NbTaLi₂O₆ [Amm2] by MACE-MPA-0 (machine-learned potential) -> atomic volume 15 A^3/atom
Ta₃B₂Al [C2/m] by DFT-LDA -> atomic volume 14 A^3/atom
MgZnSe2 [P3m1] by PET-OMat-S+D3(BJ) (machine-learned potential) -> atomic volume 24 A^3/atom
TaNbCN [I-4m2] by DFT (PBEsol) -> atomic volume 11 A^3/atom
AgFe [P4/mmm] by EAM (force field) -> atomic volume 15 A^3/atom
TiSc₂SiO₇ [Cm] by DFT (PBEsol) -> atomic volume 12 A^3/atom
CrTaHfN₃ [Imm2] by DFT (PBEsol) -> atomic volume 10 A^3/atom
ordered Hf₀.₇₅Zr₀.₂₅Se₂ [P2/m] by PBE+D3(BJ) -> atomic volume 24 A^3/atom
alpha-quartz SiO₂ [P3₂21] by CHGNet 0.3.0 (machine-learned potential) -> atomic volume 14 A^3/atom; vs measured: volume 12.55 Å³/atom (diffraction)
CsCrCl3 [C2/m] by DFT (PBEsol) (remark: not the ground state) -> atomic volume 27 A^3/atom; vs measured: CsCrCl3 (P63mc): volume 28.38 Å³/atom (diffraction)
Sn2GeSi3N8 [Pm] by DFT (PBE) -> atomic volume 13 A^3/atom
Ti₂SrBaO₆ [P4/mmm] by DFT-LDA -> atomic volume 12 A^3/atom
ZnGeN2 [P3m1] by PET-MAD-S 1.6 (machine-learned potential) -> atomic volume 12 A^3/atom; vs measured: ZnGeN2 (Pna21): volume 11.40 Å³/atom (diffraction)
FeTaN2 [P-6m2] by MACE-MPA-0 (machine-learned potential) -> atomic volume 10 A^3/atom
Ni₄Mn [I4/mmm] by MEAM (force field) -> atomic volume 11 A^3/atom
BiRbO₃ [Pm3̄m] by DFT-LDA -> atomic volume 15 A^3/atom
CoReP [Pnma] by SevenNet-l3i5 (machine-learned potential) -> atomic volume 12 A^3/atom
L12 PdCu3 [Pm-3m] by EAM (force field) -> atomic volume 13 A^3/atom; vs measured: volume 12.56 Å³/atom (diffraction)
Zr₃GeO₈ [I4̄2m] by rigid-ion Morse (force field) -> atomic volume 11 A^3/atom; vs measured: volume 10.91 Å³/atom (diffraction)
In₄AgNi [I422] by SevenNet-0 (machine-learned potential) -> atomic volume 21 A^3/atom
bcc Fe [Im-3m] by DFT (PBEsol) -> atomic volume 11 A^3/atom; vs measured: volume 11.84 Å³/atom (diffraction)
Se [C2] by vdW-DF-cx -> atomic volume 24 A^3/atom; vs measured: Se (P21/c): volume 28.47 Å³/atom (173 K, diffraction)
ordered Sn₀.₇₅Si₀.₂₅ [R3m] by PET-MAD-S 1.6 (machine-learned potential) -> atomic volume 31 A^3/atom
Al₄B₄N₄AsP₃ [P6̄m2] by PBE+D3(BJ) -> atomic volume 14 A^3/atom
Ni3Al4 [C2/m] by DFT (PBEsol) -> atomic volume 14 A^3/atom
B₄SbP₃ [P4̄3m] by PET-OMat-S+D3(BJ) (machine-learned potential) -> atomic volume 13 A^3/atom
Sn₄Cu [Ccce] by DFT (PBE) -> atomic volume 25 A^3/atom
Ba2SrZr3O9 [P-3m1] by rigid-ion Morse (force field) -> atomic volume 15 A^3/atom
ordered In₀.₈Al₀.₂As [I4̄] by PET-OMat-S (machine-learned potential) -> atomic volume 28 A^3/atom
TiVSi₄ [C2/m] by DFT (r2SCAN) -> atomic volume 13 A^3/atom
Sc4InN5 [I4/mmm] by DFT (PBE) -> atomic volume 12 A^3/atom
wurtzite AlP by DFT (PBE) -> atomic volume 21 A^3/atom